Calculated properties

formula; space group; case; functional; remark; result; lab value
AuCuSnBi; P3m1; -; GGA-PBEsol; -; cell volume per atom 21.7 Å^3/atom; -
SnZnAc2; Fm-3m; +1% biaxial strain in the (001) plane; r²SCAN; -; lowest zone-center optical phonon frequency (negative if imaginary) 78.91 cm-1; -
SnMn3; P63/mmc; no spin; GGA-PBE; -; "a 5.467 Å; length of lattice vector c 4.153 Å; calculated density 8.761 g/cm^3; average distance from each atom to its closest neighbor 2.483 Å"; SnMn3 (Ni3Sn (D0_19) type, P63/mmc): a = 5.66, c = 4.52 Å (single-phase alloy near 21.4 at.% Sn, X-ray diffraction)
ordered RuCl1.5Br1.5; Amm2; +3% uniaxial strain along [100]; rev-vdW-DF2; -; "density of states N(E) averaged over approximately EF ± 0.2 eV 0.795 states/eV per atom; strain energy 6.028 meV per atom; longitudinal stress in uniaxial tension (+) or compression (−) 2.602 GPa"; -
M'-type yttrium tantalate; -; -; BLYP; -; cell volume per atom 13.0 Å^3/atom; volume 12.25 Å³/atom (diffraction)
lead(II) oxide; -; two-dimensional (2D) nanosheet, -0.5% biaxial strain in its plane; GGA-PBE; -; E_vac − E_CBM 2.02 eV; -
delafossite PdCoO2; R-3m; +2.4% uniaxial strain along [11-20]; GGA-PBEsol; -; cell volume per atom 10.2 Å^3/atom; -
cesium manganese iodide; P63/mmc; +1.2% shear strain between [1-100] and [0001]; GGA-PBE; -; "max. atomic spin moment ms 4.224 μB; strain energy 0.021 meV per atom; τ_shear 0.009 GPa"; unstrained CsMnI3 (P63/mmc): ordered moment 3.7 μB (powder, for Mn, neutron diffraction)
InSc2N3; P-3m1; -; GGA-PBE; -; "a 3.255 Å; length of lattice vector c 7.870 Å; calculated density 5.675 g/cm^3; average distance from each atom to its closest neighbor 2.273 Å; shortest N nearest-neighbour distance 2.255 Å; longest N bond length in the first coordination shell 2.336 Å"; -
WHfCN; R3m; -; PET-OMat-S (machine-learned potential); -; formation energy per atom -0.71 eV per atom; -
In2Co3Mn3; P-4m2; -; PET-OMat-S (machine-learned potential); -; cell volume per atom 14.3 Å^3/atom; -
VSe2; -; sheet; GGA-PBEsol; without LO-TO splitting; highest-frequency Γ mode without LO–TO splitting 368 cm-1; -
Al6PAs3Sb2; P3m1; -; HSE06@PBE; -; theoretical lowest direct bandgap 1.006 eV; -
β-silicon nitride; P63/m; -1% uniaxial strain along [0001]; SevenNet-l3i5 (machine-learned potential); -; "strain energy 1.557 meV per atom; longitudinal stress in uniaxial tension (+) or compression (−) -4.734 GPa"; -
CsCl-type RhMg; -; -; PBE+SOC; -; theoretical band gap 0.00 eV; -
MnAu2; I4/mmm; +3% biaxial strain in the (001) plane; AM05; -; cell volume per atom 16.4 Å^3/atom; -